crystal  symmetry  case  measured  method  remark  result
SrBi2TiO6  R3  at 3 GPa  -  PBEsol  -  direction-averaged hole mass m_h (harmonic mean) 2.348 mₑ
AlRuO3  Pm-3m  -  -  revTPSS  doubtful  electronic density of states near the Fermi level (within about 0.2 eV) 0.746 states/eV per atom
TiPdSi2  #123  +2% biaxial strain in the (001) plane  -  PBEsol  -  average volume per atom 14.1 Å³/atom
ordered ScAl0.5In0.5S3  #8  -  -  rev-vdW-DF2  -  direction-averaged hole mass m_h (harmonic mean) 0.707 mₑ
C18H4I4N4S4  #2  at 2 GPa  -  r2SCAN+SOC  -  direction-averaged hole mass m_h (harmonic mean) 2.535 mₑ
Sc2PSe  #59  +0.75% biaxial strain in the (001) plane  -  r²SCAN  -  length of lattice vector a 3.826 Å; unit-cell edge length b 5.406 Å; lattice parameter c 7.668 Å; ρ_calc 4.186 g/cm^3; average nearest-neighbour interatomic distance 2.622 Å; shortest P nearest-neighbour distance 2.580 Å
Ca2PdGa3Al4  #115  -  -  PBEsol  -  lowest optical phonon frequency at Γ (imaginary shown as negative) 54.05 cm-1
MoPtSi  Cmmm  -  -  PBEsol  -  K_0 236 GPa
C28H32CdO9  C2  at 3 GPa  C28H32CdO9 (C2) at ambient pressure: volume = 9.73 Å³/atom (295 K, diffraction)  r2SCAN+D3(BJ)  -  average volume per atom 7.9 Å³/atom
RbAgC2  #131  -  -  PET-OMAD-S (machine-learned potential)  -  elastic modulus C44 1.65 GPa; Poisson's ratio ν_H in the Hill approximation 0.302
C8H6I4  #2  -  -  r2SCAN+D3(BJ)  -  direction-averaged hole mass m_h (harmonic mean) 1.216 mₑ
Al5N2PAs2  R3m  R3m order with 30% unlike pairs  -  r²SCAN  -  ρ_calc 3.365 g/cm^3; average nearest-neighbour interatomic distance 2.123 Å; length of lattice vector a 3.615 Å; lattice parameter c 89.92 Å
SiO2  #19  +2% biaxial strain in the (010) plane, other dimensions held  unstrained SiO2 (amorphous, fused silica): band gap = 9.0 eV (298 K)  HSE06  -  calculated energy gap 7.45 eV
Ca2ZnWO6  #87  -  -  PBEsol  -  median optical excitation energy 6.903 eV
Ti2Co3Ni2Al3  #99  +4.5% uniaxial strain along [100]  -  MS0  -  magnetic moment 0.36 μB per atom
V3Se  #121  on the lattice of V3S  -  r2SCAN+D3(BJ)-ATM  -  electronic density of states near the Fermi level (within about 0.4 eV) 0.771 states/eV per atom
ordered Mg0.5Hg0.5S0.25Se0.75  #160  -  -  EV93  -  direction-averaged hole mass m_h (harmonic mean) 0.256 mₑ
ZrFe2Ge  Fm-3m  -  -  mBJ  doubtful  electron band mass 1.31 mₑ
YCuTe2  #12  -  -  r²SCAN  -  v_t (polycrystal) 1.858 km s⁻¹; Debye temperature from elastic wave velocities 203.5 K
Al3Se4  R-3m  -  -  r2SCAN-L  doubtful: it includes the strain energy of another functional's geometry  formation energy per atom -0.77 eV/atom
CoIrSb2O8  #2  +1.5% biaxial strain in the (010) plane  -  PBEsol  -  average volume per atom 11.4 Å³/atom
Ba5As2OTe  #123  on the lattice of Ba5Sb2OTe  -  r²SCAN  -  K_0 27 GPa
Ag2CdCl4  C2/m  -  -  MACE-MPA-0 (machine-learned potential)  -  G_H 6.92 GPa; E_VRH 18.15 GPa; Poisson's ratio ν_H in the Hill approximation 0.311; longitudinal sound velocity v_l (polycrystalline) 2.449 km s⁻¹; v_t (polycrystal) 1.283 km s⁻¹; Debye temperature from elastic wave velocities 143.3 K
HfSnPt2Se8  P2/m  -0.75% biaxial strain in the (001) plane  -  r2SCAN+rVV10  -  largest Sn–ligand distance in the first coordination shell 2.691 Å; lattice strain perpendicular to the (001) planes 0.888 %
Cd3SnF2  Cmcm  at 1 GPa  -  r²SCAN  -  electronic density of states near the Fermi level (within about 0.4 eV) 0.164 states/eV per atom
CdZn5SSe5  #156  -  -  HSE06  -  calculated energy gap 2.30 eV
KMn2S2  #139  -  -  LDA  -  calculated energy gap 0.00 eV
NiPt5Cu4  #123  -  -  r²SCAN  -  elastic modulus C13 187.8 GPa; elastic modulus C33 245.2 GPa; elastic modulus C44 100.8 GPa; maximum local spin moment 1.066 μ_B; Poisson's ratio ν_H in the Hill approximation 0.348; longitudinal sound velocity v_l (polycrystalline) 4.456 km s⁻¹
LuBiC3N6  #146  -  -  mTASK  -  median optical excitation energy 7.239 eV
Fe13Ge3  Pm-3m  -1.5% uniaxial strain along [110]  -  CHGNet 0.3.0 (machine-learned potential)  -  average volume per atom 11.7 Å³/atom
WHfSi3C5  P3m1  -  -  PBEsol  -  electronic density of states near the Fermi level (within about 0.2 eV) 0.342 states/eV per atom
CuInSi2O6  #146  +1% biaxial strain in the (0001) plane  -  PBEsol  doubtful: the gap is so narrow that the bands may be inverted  direction-averaged hole mass m_h (harmonic mean) 3.783 mₑ